Task: estimate the HSEsol result for cubic perovskite RbCoF₃ (remark: without LO-TO splitting).
Answer: ω_max(Γ) 394 1/cm
As measured, it has a highest zone-centre phonon of 372.6 cm⁻¹ (infrared reflectivity fit).

Q: What does BLYP give for Tl3PS4 [Pnma] (remark: it relaxed far from the starting structure)?
A: The calculated smallest direct gap is 2.43 eV.
Measurements on Tl3PS4 (Pnma) find a band gap of 2.0 eV (from S K emission and absorption edges, error 0.2 eV, X-ray emission and absorption).

Task: estimate the rVV10 result for WOF₄ [P1̄].
Answer: volume 14 Å³ per atom
As measured, WOF4 (C2/m) has a volume of 14.86 Å³/atom (diffraction).

Q: What does optB88-vdW give for D0a NbNi₃?
A: The formation enthalpy is -0.3 eV/atom.
Experiment gives it a formation enthalpy of -130 kJ/mol, or -0.33 eV per atom (give or take 0.049, by calorimetry).

Q: What does HSEsol give for SrHfO₃ [Pnma]?
A: The volume is 13 Å³ per atom.

Task: estimate the HSE06 result for hexagonal HoMnO₃ [P6₃cm].
Answer: single-crystal elastic constant C33 345 GPa, single-crystal elastic constant C44 108 GPa and single-crystal elastic constant C66 62.6 GPa

Q: What does rVV10 give for LuFe₂O₄ [R3̄m]?
A: The calculated VBM–CBM gap is 0.0 eV.
When it is measured, the band gap is 0.5 eV (optical spectroscopy).

Q: What does B3LYP give for wolframite-type MgWO₄?
A: The ε_inf is 3.90.

Q: What does BEEF-vdW give for 2H-MoSe₂?
A: The single-crystal elastic constant C33 is 14.3 GPa, the single-crystal elastic constant C44 is 4.6 GPa and the single-crystal elastic constant C66 is 58.3 GPa.
Measurements on it find a C33 of 54.9 GPa (femtosecond pump-probe), a C44 of 18.8 GPa (single crystal, micro-Brillouin light scattering) and a C66 of 71 GPa (single crystal, micro-Brillouin light scattering).

Task: estimate the revPBE+D3 result for BaNiF₄ [Cmc2₁].
Answer: spin moment at the Ni site 1.60 Bohr magnetons
As measured, BaNiF4 (Cmc21) has an ordered moment of 1.96 μB (orthorhombic, for Ni, 4.2 K).

Q: What does r2SCAN give for karrooite (MgTi2O5) [Cmcm]?
A: The incompressibility is 179 GPa.
In the lab, it shows a bulk modulus of 165 GPa (karrooite (pseudobrookite type), ordered cations, K' fixed at 4, high-pressure X-ray diffraction).

Q: What does r2SCAN give for NaI [Fm3̄m] (at the r2SCAN+D4 geometry)?
A: The ε_inf is 3.18.
In experiments on it, the electronic permittivity is 2.91 (NaCl structure, square of refractive index).

Task: estimate the G0W0 from r2SCAN result for Ba₃P₃O₁₀Cl [Pca2₁] (r2SCAN-optimized structure).
Answer: calculated VBM–CBM gap 8.4 eV

Task: estimate the revPBE result for pyrophanite (MnTiO₃) [R3̄] (remark: without LO-TO splitting).
Answer: ω_max(Γ) 623 1/cm
Experiment gives MnTiO3 (R-3) a highest zone-centre phonon of 684 cm⁻¹ (ilmenite, ceramic, 300 K, Raman spectroscopy).

Q: What does r2SCANh give for EuRu₄Sb₁₂ [Im3̄]?
A: The volume is 24 Å³ per atom.

Task: estimate the r2SCAN+D3 result for gillespite (BaFeSi₄O₁₀) (remark: D3 may have made this false).
Answer: incompressibility 92 GPa
In the lab, it shows a bulk modulus of 62 GPa (gillespite I (tetragonal), single crystal, isothermal, static compression).

Q: What does vdW-DF-cx give for orthorhombic SrZrO₃ [Pnma]?
A: The formation enthalpy is -3.5 eV/atom.
When SrZrO3 (Pnma) is measured, the formation enthalpy is -422.6 kcal/mol (298 K).

Task: estimate the PET-MAD, harmonic, on a structure that the potential relaxed and DFT didn't result for rhombohedral Bi2Te3 [R-3m] (remark: without LO-TO splitting).
Answer: ω_max(Γ) 142 1/cm
Experimentally, Bi2Te3 (R-3m) has a highest zone-centre phonon of 134 cm⁻¹ (tetradymite, Raman spectroscopy).

Task: estimate the HSE06+D3 result for sphalerite ZnTe.
Answer: calculated smallest direct gap 2.42 eV
When it is measured, the band gap is 2.3 eV (zincblende).

Q: What does r2SCAN give for paraelectric RbH₂PO₄ [I4̄2d]?
A: The formation enthalpy is -1.9 eV/atom.
Experimentally, it has a formation enthalpy of -1569.7 kJ/mol (298 K).

Task: estimate the PBE+D3 result for Bi₁₂GeO₂₀ [I23].
Answer: formation enthalpy -1.3 eV/atom

Q: What does optB86b-vdW give for zinc-blende InAs (remark: without LO-TO splitting)?
A: The ω_max(Γ) is 205 1/cm.
When it is measured, the highest zone-centre phonon is 217.3 cm⁻¹ (zinc blende, 300 K, Raman).

Task: estimate the PBEsol result for Bi₂Hg₃S₂Cl₈ [C2/m].
Answer: volume 26 Å³ per atom
Measurements on it find a volume of 26.40 Å³/atom (293 K, diffraction).

Q: What does r2SCANh give for CaTa₂O₆ [Pnma]?
A: The calculated VBM–CBM gap is 5.0 eV.
In the lab, CaTa2O6 (phase not stated) shows a band gap of 4.0 eV.

Task: estimate the HSE06, corrected for spin-orbit coupling result for NaSb [P2₁/c].
Answer: calculated smallest direct gap 1.06 eV
Experimentally, it has a band gap of 0.82 eV.

Q: What does LDA give for TiOBr [Pmmn]?
A: The volume is 17 Å³ per atom.
As measured, it has a volume of 18.77 Å³/atom (diffraction).

Q: What does rVV10 give for ε-FeSi [P2₁3]?
A: The spin moment at the Fe site is 0.00 Bohr magnetons.

Q: What does r2SCAN+D3 give for bowieite (Rh₂S₃)?
A: The volume is 16 Å³ per atom.
Experimentally, it has a volume of 15.54 Å³/atom (diffraction).

Task: estimate the optB88-vdW result for ErPO4 [I41/amd] (remark: without LO-TO splitting).
Answer: ω_max(Γ) 1025 1/cm
Measurements on ErPO4 (I41/amd) find a highest zone-centre phonon of 1058 cm⁻¹ (295 K, micro-Raman).

Q: What does LDA give for rock-salt SmS [Fm-3m] (4f electrons in the valence)?
A: The spin moment at the Sm site is 5.54 Bohr magnetons.

Q: What does vdW-DF3-opt2 give for fcc Cu?
A: The incompressibility is 150 GPa.
When Cu (Fm-3m) is measured, the bulk modulus is 137.8 GPa.

Q: What does r2SCAN give for α-SrTa₂O₆?
A: The formation enthalpy is -3.3 eV/atom.